Simulation summary

Task: estimate the PET-OMat-S (machine-learned potential) result for Ir3Co7 intermetallic in P3m1, No. 156 (+1% biaxial strain in the (0001) plane, other dimensions held).
Answer: E(ε) − E(0) 3.919 meV/atom and average in-plane stress (tensile positive) 5.016 GPa

Task: estimate the rev-vdW-DF2 result for rock-salt MgS in Fm-3m.
Answer: incompressibility 77 GPa
As measured, it has a bulk modulus of 78.9 GPa (powder, high-pressure equation of state).

Task: estimate the DFT (PBE) result for La4InSnSi4 in P4/m (at 1.5 GPa).
Answer: lattice parameter a 7.491 Å, c lattice constant 4.442 Å, ρ_calc 6.005 g/cm³, mean NN distance 2.803 Å, minimum distance from Sn to its nearest neighbors 3.045 Å and maximum first-shell bond length around tin 3.045 Å

Q: What does DFT (PBEsol) give for TiSiC2 in R3m, No. 160?
A: The computed band-gap energy is 1.23 eV.